According to PET-OMAD-S (machine-learned potential), Ta₅C₆ (P6₃/mcm, no. 193) (remark: without LO-TO splitting) has a highest Γ-point phonon frequency of 750 cm⁻¹.
According to PBE, ordered Mg₀.₅Zn₀.₅Se (P3m1, no. 156) (-1.6% (0001) biaxial strain) has a computed band gap of 1.6 eV.
At the r2SCAN+rVV10 level, CoTi (Pm-3m) shows an average DOS within approximately ±0.2 eV of the Fermi level of 0.605 states/eV per atom, an average Fermi velocity of 4.339 10⁵ m/s, an electron spin polarization in an energy window around EF of 65.95 % and a max. atomic spin moment ms of 1.297 μB.
According to PBE, CsLuMn₂O₆ (P6̄m2, no. 187) (external pressure of 6 GPa) has an average DOS within approximately ±0.2 eV of the Fermi level of 0.255 states/eV per atom, an electron spin polarization in an energy window around EF of 36.28 % and a max. atomic spin moment ms of 2.562 μB.
According to LDA, ordered LiTa₀.₅Nb₀.₅O₃ (R3, no. 146) (external pressure of 4.5 GPa) (remark: doubtful) has a mh* (harmonic average over directions) of 3.443 m_0.
At the rSCAN level, SiGe (P63/mmc) (at 2 GPa) (remark: doubtful: it includes the strain energy of another functional's geometry) shows a H − HWZ of 389.2 meV/atom.
According to PBE, Lu₄PO₄Cl (C2/m, no. 12) (remark: doubtful) has a lattice parameter a of 13.60 Å, a unit cell dimension c of 7.702 Å, an angle β between the conventional lattice vectors a and c of 120.7 deg and a Lu-site bond length averaged over the 4 nearest neighbours of 2.186 Å.
At the optB88-vdW level, AlGaN2 (R-3m) shows an E_form of -0.8 eV/atom.
At the PBE level, TaVO5 (P21/m) (+2.25% shear strain between [010] and [001]) shows a ⟨dNN⟩ of 1.795 Å, a minimum first-shell coordination distance d_min of O of 1.604 Å and a maximum first-shell bond length around oxygen of 2.016 Å.
According to LDA, ordered Sr₀.₅Ca₀.₅PbO₃ (I4̄2m, no. 121) has a cell volume per atom of 14 Å^3/atom.
At the PBEsol level, Hf₃ZrCN₃ (Pmm2, no. 25) shows a maximum first-shell bond length around zirconium of 2.310 Å.
According to LDA, WMoO4 (Cm) (at 4 GPa) has a computed direct gap Eg,dir of 1.275 eV.
According to HSEsol, Ga2AlSb3 (P3m1) (+1% biaxial strain in the (10-10) plane) has a computed band gap of 0.8 eV.
At the PBEsol+D3 level, an atomically thin sheet of Bi₂AsSb₃Se₄Te₅ (remark: doubtful) shows a VBM depth below vacuum of 4.8 eV.
At the GFN1-xTB (tight binding) level, GeSi₂ (Imma, no. 74) (external pressure of 4.5 GPa) (remark: doubtful: the gap is so narrow that the bands may be inverted) shows a mh* (harmonic average over directions) of 0.216 m_0.
At the PET-MAD-S 1.6 (machine-learned potential) level, Y₂PCl₃ (P4/mmm, no. 123) (under uniaxial strain of +1% in the [110] direction) shows a cell volume per atom of 27 Å^3/atom.
According to PBE+D3, Al4As3Sb (Amm2) has an average electron effective mass of 0.13 m_0.
As measured, SiC (R3m) has a volume of 10.36 Å³/atom (diffraction). According to PET-MAD-S 1.6+D3(BJ) (machine-learned potential), 4H-silicon carbide has a cell volume per atom of 10 Å^3/atom.
As measured, CdZnSe2 (alloy, F-43m) has a band gap of 2.1 eV (experimental value quoted from Adachi's 2009 compilation). According to HSE06+D3(BJ), CdZnSe2 (R3m) has a computed band gap of 1.6 eV.
According to PBEsol, ScAl₃O₆ (R3, no. 146) ((0001) in-plane biaxial strain of -1.5%, no out-of-plane cell relaxation) has an average electron effective mass of 2.40 m_0.
According to LDA, Al₂Zr₂O₇ (C2/m, no. 12) (external pressure of 12 GPa) has an average electron effective mass of 1.38 m_0.
At the LDA level, scandium tantalate (P2₁, no. 4) (+4.5% (100) biaxial strain) shows an average electron effective mass of 1.44 m_0.
At the EAM (force field) level, Fe₆PtPd₅ (P4/mmm, no. 123) shows a lowest q = 0 optical phonon frequency ν_opt (minus sign if imaginary) of 39.29 cm⁻¹.
According to PBEsol, nickel selenide (R3̄m, no. 166) has an average DOS within approximately ±0.4 eV of the Fermi level of 0.797 states/eV per atom and a max. atomic spin moment ms of 0.000 μB.